Computed values

Within GGA-PBEsol, ordered ZnIn0.5Al1.5 [Fmm2] (on the lattice of Cu2InAl3) is found to have a near-Fermi-level density of states (DOS, window half-width ≈ 0.2 eV) of 0.348 states/eV per atom.

PdNiIn3 intermetallic [P3m1] (+0.75% uniaxial strain along [11-20]) was studied in WC, where its near-Fermi-level density of states (DOS, window half-width ≈ 0.2 eV) equals 0.309 states/eV per atom.

Within rev-vdW-DF2, MoVS2Se2 [P-6m2] is found to have a near-Fermi-level density of states (DOS, window half-width ≈ 0.2 eV) of 0.274 states/eV per atom, a spin polarization around the Fermi energy of -5.37 % and a largest single-site spin moment (m_max) of 0.762 μB.

the tungsten tin telluride WSnTe4 [P3m1] was studied in rev-vdW-DF2 (remark: doubtful: the result may have an error that comes from the set-up or the analysis), where its near-Fermi-level density of states (DOS, window half-width ≈ 0.2 eV) equals 0.580 states/eV per atom.

the tin mercury nitride Sn2HgN2 [P4mm] was studied in GGA-PBEsol, where its near-Fermi-level density of states (DOS, window half-width ≈ 0.2 eV) equals 0.272 states/eV per atom.

Within r²SCAN, the calcium scandium niobium oxide CaSc2NbO6 [R32] is found to have a near-Fermi-level density of states (DOS, window half-width ≈ 0.2 eV) of 0.349 states/eV per atom.

Within GGA-PBE, PdNiGeSi [Pmn21] (+1.5% biaxial strain in the (001) plane) is found to have a near-Fermi-level density of states (DOS, window half-width ≈ 0.2 eV) of 0.274 states/eV per atom, an E_strain of 4.146 meV per atom and an avg. in-plane stress (+ = tension) of 3.033 GPa.

Within GGA-PBEsol, the lanthanum cobalt vanadium sulfide La2CoVS6 [P4/mmm] is found to have a near-Fermi-level density of states (DOS, window half-width ≈ 0.2 eV) of 0.659 states/eV per atom, a spin polarization around the Fermi energy of 78.18 % and a largest single-site spin moment (m_max) of 1.125 μB.

CuCdGaO3 [P3m1] (at 12 GPa) was studied in AM05+U, where its near-Fermi-level density of states (DOS, window half-width ≈ 0.2 eV) equals 0.314 states/eV per atom.

TiS2 [Fm-3m] was studied in GFN1-xTB (tight binding), where its near-Fermi-level density of states (DOS, window half-width ≈ 0.2 eV) equals 1.418 states/eV per atom and its Fermi-surface average of v_F equals 1.149 10⁵ m/s.

the titanium tantalum palladium silicide Ti2TaPd3Si3 [Amm2] was studied in r²SCAN, where its near-Fermi-level density of states (DOS, window half-width ≈ 0.2 eV) equals 0.440 states/eV per atom.

Within GGA-PBE, MnP-type PdGe (+1% uniaxial strain along [100], other dimensions held) is found to have a near-Fermi-level density of states (DOS, window half-width ≈ 0.2 eV) of 0.278 states/eV per atom, an E_strain of 0.597 meV per atom and a uniaxial stress (tension positive) of 1.564 GPa.

TaW intermetallic [R-3m] was studied in r²SCAN, where its near-Fermi-level density of states (DOS, window half-width ≈ 0.2 eV) equals 0.985 states/eV per atom and its Fermi-surface average of v_F equals 5.317 10⁵ m/s.

the molybdenum ruthenium nitride MoRuN2 [P3m1] (at 10 GPa) was studied in GGA-PBE, where its near-Fermi-level density of states (DOS, window half-width ≈ 0.2 eV) equals 0.637 states/eV per atom.

Within GGA-PBE, Cd4As2S [P3m1] is found to have a near-Fermi-level density of states (DOS, window half-width ≈ 0.2 eV) of 0.081 states/eV per atom.

Within GGA-PBE, BaMg2Pb2 intermetallic [P4/nmm] (-0.75% biaxial strain in the (001) plane) is found to have a near-Fermi-level density of states (DOS, window half-width ≈ 0.2 eV) of 0.217 states/eV per atom.

the barium antimonide BaSb2 [P21/m] (-2.4% uniaxial strain along [001]) was studied in GGA-PBEsol (remark: doubtful), where its near-Fermi-level density of states (DOS, window half-width ≈ 0.2 eV) equals 0.120 states/eV per atom.

A 2D sheet of molybdenum tantalum sulfide MoTaS4 was studied in r²SCAN, where its near-Fermi-level density of states (DOS, window half-width ≈ 0.2 eV) equals 0.402 states/eV per atom.

Within r²SCAN, TiMoN2 [P-6m2] (at 4 GPa) (remark: doubtful: the average over energy may be far from the value at the Fermi level itself, and can even change the other way) is found to have a near-Fermi-level density of states (DOS, window half-width ≈ 0.2 eV) of 0.546 states/eV per atom.

Within GGA-PBE, AuCuNiSn [Pmn21] (+0.5% uniaxial strain along [001]) is found to have a near-Fermi-level density of states (DOS, window half-width ≈ 0.2 eV) of 0.457 states/eV per atom, an E_strain of 0.096 meV per atom and a uniaxial stress (tension positive) of 0.309 GPa.

the nickel silicide NiSi [Pmmn] (+3.6% uniaxial strain along [010]) was studied in GGA-PBE, where its near-Fermi-level density of states (DOS, window half-width ≈ 0.2 eV) equals 0.287 states/eV per atom, its Fermi-surface average of v_F equals 5.610 10⁵ m/s, its E_strain equals 2.960 meV per atom and its uniaxial stress (tension positive) equals 2.643 GPa.

Within GGA-PBEsol, PtCu2Al3 intermetallic [P4/mmm] (+3.38% shear strain between [001] and [100]) is found to have a near-Fermi-level density of states (DOS, window half-width ≈ 0.2 eV) of 0.264 states/eV per atom, an E_strain of 4.375 meV per atom and a shearing stress (τ) of 3.158 GPa.

WReSe4 [P-6m2] was studied in GGA-PBE, where its near-Fermi-level density of states (DOS, window half-width ≈ 0.2 eV) equals 0.545 states/eV per atom, its spin polarization around the Fermi energy equals 12.19 % and its largest single-site spin moment (m_max) equals 0.319 μB.

ZrMoN2 [P-6m2] (-0.75% biaxial strain in the (0001) plane) was studied in GGA-PBE, where its near-Fermi-level density of states (DOS, window half-width ≈ 0.2 eV) equals 0.247 states/eV per atom, its E_strain equals 2.247 meV per atom and its avg. in-plane stress (+ = tension) equals -4.328 GPa.

Within GGA-PBE, Ni3Cu3Sn2 [R-3m] is found to have a near-Fermi-level density of states (DOS, window half-width ≈ 0.2 eV) of 0.453 states/eV per atom.

the samarium manganese silicide SmMn2Si2 [I4/mmm] (-3% biaxial strain in the (001) plane) was studied in r²SCAN, where its near-Fermi-level density of states (DOS, window half-width ≈ 0.2 eV) equals 1.286 states/eV per atom, its spin polarization around the Fermi energy equals 45.79 % and its largest single-site spin moment (m_max) equals 5.328 μB.

Pt5Rh3 intermetallic [I4/mmm] was studied in DFT-LDA, where its near-Fermi-level density of states (DOS, window half-width ≈ 0.2 eV) equals 1.705 states/eV per atom.

Within GGA-PBE, ordered Zr0.25Ti0.75N [R-3m] (-1.5% biaxial strain in the (0001) plane) is found to have a near-Fermi-level density of states (DOS, window half-width ≈ 0.2 eV) of 0.398 states/eV per atom, an E_strain of 7.315 meV per atom and an avg. in-plane stress (+ = tension) of -7.592 GPa.

MoB-type WB was studied in revTPSS, where its near-Fermi-level density of states (DOS, window half-width ≈ 0.2 eV) equals 0.296 states/eV per atom.

A 2D sheet of cobalt telluride CoTe2 was studied in MS2, where its near-Fermi-level density of states (DOS, window half-width ≈ 0.2 eV) equals 0.499 states/eV per atom.

Ni2AgSn [Fm-3m] (-3% uniaxial strain along [111]) was studied in WC, where its near-Fermi-level density of states (DOS, window half-width ≈ 0.2 eV) equals 0.539 states/eV per atom and its Fermi-surface average of v_F equals 6.412 10⁵ m/s.

hcp Co (at 5 GPa) was studied in DFT-LDA, where its near-Fermi-level density of states (DOS, window half-width ≈ 0.2 eV) equals 0.894 states/eV per atom, its spin polarization around the Fermi energy equals -51.27 % and its largest single-site spin moment (m_max) equals 1.571 μB. Experiment gives Co (P63/mmc) at ambient pressure an ordered moment of 1.71 μB (powder, for Co).